Calculated properties

MgPt (P63/mmc) by DFT-r2SCAN => energy of formation -0.65 eV/atom; vs experiment: MgPt (P213): formation enthalpy = -157 kJ/mol (give or take 0.022, at 298 K, by solution calorimetry)
NiSbO4 (I41md) by DFT-r2SCAN => net moment 0.17 μB/atom
Pt7Ni2Co (0 0 1) (P2/m) by DFT-r2SCAN => adsorption energy of whole H2O in r2SCAN -0.31 eV
CS14 (01-12) (R-3m) by r²SCAN+rVV10 => surface energy 0.13 J/m2